1. η-Cu2In (P6_3/mmc): DFT (PBEsol) volume 15 Å³/atom
2. In2Al3As5 (C2), -0.5% biaxial strain in the (001) plane: DFT (PBEsol) volume 25 Å³/atom
3. GaB5As6 (Pmm2): GFN1-xTB (tight binding) volume 15 Å³/atom
4. ordered AgBiS1.5Te1.5 (Cm): DFT (PBE) volume 31 Å³/atom
5. cadmium monoantimonide (CdSb) (Pbca), -1% biaxial strain in the (010) plane: PET-OMAD-S (machine-learned potential) volume 28 Å³/atom; vs expt.: unstrained CdSb (Pbca): volume 28.46 Å³/atom (diffraction)
6. HfSiGe2 (P-4m2): DFT (PBE) volume 25 Å³/atom
7. Co3Sn3Si (Cm), +2% biaxial strain in the (001) plane: PET-OMAD-S (machine-learned potential) volume 16 Å³/atom
8. MnP-type platinum monogermanide, -1.2% biaxial strain in the (001) plane: MACE-MPA-0 (machine-learned potential) volume 17 Å³/atom; vs expt.: unstrained PtGe (Pnma): volume 16.14 Å³/atom (diffraction)
9. ordered Na1.5Li0.5ZnS2 (Imm2), +0.8% uniaxial strain along [100]: DFT (PBE) volume 21 Å³/atom
10. R8 germanium: DFT-LDA volume 20 Å³/atom; vs expt.: Ge (Fd-3m): volume 22.64 Å³/atom (298 K, diffraction)
11. PtNiAlAs (Pmn2_1), +1.5% biaxial strain in the (001) plane: PET-MAD-S 1.6 (machine-learned potential) volume 15 Å³/atom
12. potassium metatantalate (KTaO3) (R-3): MACE-MPA-0 (machine-learned potential) volume 16 Å³/atom; vs expt.: KTaO3 (Pm-3m): volume 12.69 Å³/atom (298 K, diffraction)
13. ordered Tl3Si0.5Ge0.5F7 (Cmmm), at 1.5 GPa: r2SCAN meta-GGA volume 16 Å³/atom
14. dhcp aluminium (P6_3/mmc), +2% biaxial strain in the (0001) plane: EAM (force field) volume 17 Å³/atom; vs expt.: unstrained Al (Fm-3m): volume 16.60 Å³/atom (diffraction)
15. tungsten(IV) oxide (WO2) (P6_3/mmc): r²SCAN+rVV10 volume 11 Å³/atom; vs expt.: WO2 (P21/c): volume 11.09 Å³/atom (diffraction)
16. CdSnO2 (P4mm): PBE+D3(BJ) (remark: doubtful) volume 17 Å³/atom